Computed values

Ba2 H1 P1 Pd1 in P21/m, monoclinic was studied in PET-OMAD-S (machine-learned potential), where its bulk elastic modulus equals 32 GPa. Pd8 Sb1 Zn2 in C2/m, monoclinic was studied in PET-OMat-S (machine-learned potential), where its bulk elastic modulus equals 141 GPa. ordered CdS0.75Te0.25 in Cm, monoclinic was studied in GGA-PBEsol, where its bulk elastic modulus equals 54 GPa. ordered Ba0.5Sr0.5TiO3 in R3m, rhombohedral was studied in GGA-PBEsol, where its bulk elastic modulus equals 138 GPa. Fe1 Pt4 in I4/m, tetragonal was studied in GGA-PBEsol, where its bulk elastic modulus equals 260 GPa. Ga2AlPAs2 in Imm2 was studied in PET-OMat-S (machine-learned potential), where its bulk elastic modulus equals 67 GPa. Co4 Ni3 Pd3 in P3m1, trigonal was studied in r²SCAN, where its bulk elastic modulus equals 198 GPa. Within N12, MgLaIrSi2 in I-4m2 is found to have a bulk elastic modulus of 135 GPa. Within GGA-PBEsol, Sr2Pd3 in Cmce is found to have a bulk elastic modulus of 69 GPa. Within EAM (force field), Al3 Cu1 Ti1 in Cm, monoclinic is found to have a bulk elastic modulus of 77 GPa. Within PET-OMat-S+D3(BJ) (machine-learned potential), ordered Mg0.25Cd0.25Zn0.5Te0.25Se0.75 in Pm, monoclinic is found to have a bulk elastic modulus of 50 GPa. Within GGA-PBEsol, B3N2P in I-4m2 is found to have a bulk elastic modulus of 274 GPa. Bi1 K1 S1 Se1 in R3m, rhombohedral was studied in GGA-PBEsol, where its bulk elastic modulus equals 38 GPa. Within GGA-PBEsol, Cd3 Hg2 O6 Zn1 in C2/m, monoclinic is found to have a bulk elastic modulus of 56 GPa. Within PET-OMAD-S (machine-learned potential), Al3 Ir1 Pt1 W3 in P3, trigonal is found to have a bulk elastic modulus of 225 GPa. Within r²SCAN, Hf3 In1 in P63/mmc, hexagonal is found to have a bulk elastic modulus of 113 GPa. Within HSE, Ge1 Mn3 in Pm-3n, cubic (remark: doubtful) is found to have a bulk elastic modulus of 68 GPa. In the lab, Ge1 Mn3 (hexagonal, P63/mmc) shows a bulk modulus of 66 GPa (resonant ultrasound spectroscopy). Within PET-MAD-S 1.6 (machine-learned potential), Ge2 Pt4 Sr3 in C2/m, monoclinic is found to have a bulk elastic modulus of 69 GPa. Within GGA-PBEsol, Lu2Ge2O7 in C2/m is found to have a bulk elastic modulus of 136 GPa. Within r²SCAN+D3(BJ), Bi3 Cl4 Sb1 Se4 in Cm, monoclinic is found to have a bulk elastic modulus of 19 GPa. CoRu3Ag6Cu6 in Pm was studied in MACE-MPA-0 (machine-learned potential), where its bulk elastic modulus equals 128 GPa. Within GGA-PBEsol, ordered Cs0.25K0.75Au in Im-3m, cubic is found to have a bulk elastic modulus of 17 GPa. Within MACE-MPA-0 (machine-learned potential), ordered Mg0.5Cd0.5S0.75Se0.25 in Pmmm, orthorhombic is found to have a bulk elastic modulus of 72 GPa. Within MACE-MPA-0 (machine-learned potential), Ag2 Au3 In2 in C2/m, monoclinic is found to have a bulk elastic modulus of 64 GPa.